r2SCAN predicts that Al at the Zn position in intermetallic Sc4AgZn [P4/mmm] (1/4 substitution) has a unit cell dimension a of 3.295 Å, a lattice parameter c of 11.87 Å, an average distance from the dopant site to its 8 nearest neighbors of 2.906 Å and a ΔV/V (per-atom volumes) of 0.341 %.
Measurements on HfTe5 (Cmcm) find a band gap of 0.03 eV (single crystal, Arrhenius fit of resistivity). HSE06+D3 predicts that hafnium pentatelluride [Cm] has a calculated minimum direct band gap of 0.883 eV.
r2SCAN predicts that AlB2AsPSb [Cm] has a longitudinal sound velocity v_l (polycrystalline) of 6.824 km s⁻¹, a polycrystalline shear wave velocity of 4.173 km s⁻¹ and a Debye characteristic temperature from elastic data of 528.1 K.
HSE06 gives a neutral vacant O site (site 2 of 8) in magnesium cadmium zinc oxide (Mg2Cd3Zn3O8) [Pm] (32 atoms/cell) an avg. 1NN radial relaxation around the defect (+ outward, − inward) of -0.082 Å and a max. displacement of host atoms of 0.380 Å.
HSE06 gives Si substituting for Al (6-fold site) in Y3Pd2Al7 [R-3m] (14.3% Si) (remark: doubtful: the average over energy may be far from the value at the Fermi level itself, and can even change the other way) a DOS within ~0.4 eV of E_F of 0.351 states/eV per atom.
PBEsol gives a neutral Pd vacancy (next to 6 Pd and 6 Pt) in Pt2Pd5 [C2/m] (28-atom cell) a DOS within ~0.4 eV of E_F of 1.585 states/eV per atom.
LDA gives intermetallic Sr3MgIn(001) [Cmcm] (5.8 Å thick layer) (remark: doubtful: it includes the strain energy of another functional's geometry) a surface formation energy of 0.67 J/m2.
PET-OMat-S (machine-learned potential) gives intermetallic La2Y3Pd2 [P-1] a volume per atom of 28.5 Å³/atom.
r2SCAN gives Ag3AuIn8 [Ibam] a density of 8.881 g cm⁻³, a mean NN distance of 2.914 Å and a mean interatomic distance between silver and its 10 nearest neighbouring atoms of 2.944 Å.
r2SCAN predicts that Ca3Pd2Sn3 [C2/m] (remark: without LO-TO splitting) has a maximum zone-center phonon frequency (no LO-TO splitting) of 219 cm⁻¹.
HSEsol predicts that intermetallic Ru2CoCu(11-20) [P-6m2] (7.8 Å thick layer) has a DOS within ~0.2 eV of E_F of 0.475 states/eV per atom, a spin polarization near E_F of -23.07 % and a highest spin moment of any atom of 2.266 μ_B.
r2SCAN predicts that SnGe6Si9 [Pm] has a unit cell dimension a of 6.824 Å, a unit-cell parameter b of 3.938 Å and a lattice parameter c of 13.03 Å.
PBEsol gives As at the Sb position (site 2 of 8) in indium gallium aluminum antimonide (InGa4Al3Sb8) [Cm] (1/24 substitution) a ΔE_sub of -0.45 eV.
PBEsol predicts that barium aluminum gallium selenide (BaAlGaSe4) [Ama2] has a CBM effective mass of 0.41 m0.
HSEsol predicts that LiTiSi2O6 [C2/c] (remark: doubtful: the result may owe much to the strain of another method's geometry) has a calculated bandgap energy of 2.13 eV.
r2SCAN gives Ba at the Fr position in francium palladium telluride (Fr2Pd3Te4) [Fmmm] (1/8 substitution) a unit cell dimension a of 6.929 Å, a unit-cell parameter b of 11.90 Å, a lattice parameter c of 15.26 Å, an average distance from the dopant site to its 17 nearest neighbors of 4.103 Å and a ΔV/V (per-atom volumes) of -1.529 %.
PBEsol+SOC gives the (110) surface of NdCu2In [Fm-3m] (4.7 Å film) a magnetic moment per atom of 0.94 μB per atom.
HISS gives tin fluoride (SnF3) [Fm-3m] a calculated widest band gap in the vicinity of the Fermi level of 4.971 eV and a calculated gap between the highest occupied and lowest unoccupied levels of 4.971 eV.
r²SCAN+rVV10 predicts that N at the S position in K2Li2SSe [P4mm] (1/4 substitution) (remark: doubtful: it includes the strain energy of another functional's geometry) has a ΔE_sub of 5.30 eV.
r²SCAN+SOC predicts that Hf5Te4 [I4/m] has a DOS within ~0.4 eV of E_F of 0.552 states/eV per atom.
HSE06 predicts that the (11-20) surface of Hf4SnC2Se [P-6m2] (5.0 Å film) has a calculated bandgap energy of 0.00 eV.
LAK predicts that WNi2Si3 [Pmc21] has a DOS within ~0.4 eV of E_F of 0.228 states/eV per atom.
HISS gives intermetallic Co4ZnGa3(110) [P4/mmm] (8.0 Å thick layer) (remark: doubtful) a work function φ of 4.42 eV.
r²SCAN+rVV10 gives intermetallic Ni2AgIn(10-10) [P-3m1] (10.2 Å thick layer) a work function φ of 4.22 eV.